SCAN gives BaPbSn2O6 (space group P4/mmm) a theoretical smallest direct gap of 2.625 eV.
PBE0@PBE predicts that SiGe (space group No. 194) has a theoretical smallest direct gap of 1.949 eV.
PBE predicts that Sc3GaN4 (space group No. 6) has a theoretical smallest direct gap of 1.342 eV.
PBE+D3(BJ) gives CaBiS2F (space group No. 129) (remark: doubtful: the k-points may have missed a band edge, or a crossing of bands) a theoretical smallest direct gap of 0.800 eV.
PBE0@PBE gives bismuth selenochloride (BiSeCl) (space group No. 62) a theoretical smallest direct gap of 3.073 eV.
HSE06@PBE gives Mo2S3Se (space group No. 156) (+0.5% axial strain in the [1-100] direction) a theoretical smallest direct gap of 1.923 eV.
LDA predicts that beta-hafnium nitride chloride (biaxial ε∥ = +0.5%, (0001) plane) has a theoretical smallest direct gap of 2.416 eV. As measured, unstrained HfNCl (R-3m) has a smallest direct gap of 4.0 eV (powder, optical spectroscopy).
r2SCAN+D3(BJ) predicts that GeSiO4 (space group No. 5) (under an applied pressure of 3 GPa) has a theoretical smallest direct gap of 4.990 eV.
PBE predicts that Ca2FeH6 (space group Fm-3m) has a theoretical smallest direct gap of 1.426 eV.
HSEsol gives Cd4ZnSe4Te (space group No. 160) a theoretical smallest direct gap of 0.628 eV.
HSEsol predicts that LuAl3O6 (space group No. 146) (+0.8% axial strain in the [1-100] direction) has a theoretical smallest direct gap of 6.575 eV.
HSE06 predicts that InGaAl2O6 (space group No. 146) has a theoretical smallest direct gap of 4.805 eV.
GW (G0W0 from PBE) gives rock-salt strontium selenide (+3% biaxial strain in (001), no Poisson relaxation) a theoretical smallest direct gap of 4.112 eV. Experimentally, unstrained SrSe (NaCl structure, Fm-3m) has a smallest direct gap of 4.47 eV (2 K, at X).
HSE06@PBE predicts that CdPbS2 (space group No. 160) has a theoretical smallest direct gap of 2.523 eV.
PBE predicts that LaZrNO2 (space group No. 51) has a theoretical smallest direct gap of 1.250 eV. In the lab, LaZrNO2 (Pnma) shows a band gap of 2.8 eV.
GW (G0W0 from PBE) gives aluminum chloride (AlCl3) (space group No. 12) (biaxial ε∥ = -2.25%, (001) plane) a theoretical smallest direct gap of 7.911 eV.